Computed values

formula	symmetry	system	theory	remark	magnetic moment [μB per atom]	observed
Cd4CuMnSc2	Amm2, No. 38	-	DFT (PBEsol)	-	0.38	-
SnMnLi2Se4	I-4, No. 82	biaxial ε_∥ = +1.5%, (110) plane	HSE06 hybrid DFT	-	0.00	-
bcc Co	-	-	HSE06 hybrid DFT	-	2.05	saturation moment per atom = 1.41 μB (bcc)
Al3Fe2Ce	P6/mmm, No. 191	-	DFT (PBEsol)	doubtful	0.00	-
Sr2MnNbO6	Fm-3m	started as I4/mmm	LAK	-	0.40	-
RhIrMnTa	I-4m2, No. 119	-	TM	-	0.00	-
Ta3Nb2CrC6	P3m1	-4.5% uniaxial strain along [1-100], other dimensions held	optB86b-vdW	-	0.12	-
RuCa3O6	C2/m, No. 12	-	HSE06 hybrid DFT	-	0.20	-
Co3CrTe4	P-43m, No. 215	-	r2SCAN meta-GGA	-	1.12	-
Mn2CoN	P-6m2	-	HSE06 hybrid DFT	-	1.95	-
TlGaFe6	P4/mmm, No. 123	biaxial ε_∥ = +0.75%, (001) plane	HSE06 hybrid DFT	-	2.07	-
SnMnNa2O4	P2/m, No. 10	in the ferromagnetic phase	DFT (PBEsol)	-	0.61	-
AlCo2Ta	Fm-3m, No. 225	biaxial ε_∥ = -2%, (110) plane	OFR2	-	0.50	unstrained AlCo2Ta (Fm-3m): saturation moment per atom = 0.375 μB
rutile VO2	P42/mnm	+3% shear strain between [001] and [100]	HSE06 hybrid DFT	-	0.33	-
CoRuMoNb	F-43m, No. 216	-1.2% [111] uniaxial strain	r2SCAN meta-GGA	-	0.73	-
Ni2Fe3	P4/mmm, No. 123	+0.8% [100] uniaxial strain	r2SCAN meta-GGA	-	1.96	unstrained Fe0.6Ni0.4 (alloy, Fm-3m): saturation moment per atom = 1.78 μB (magnetisation)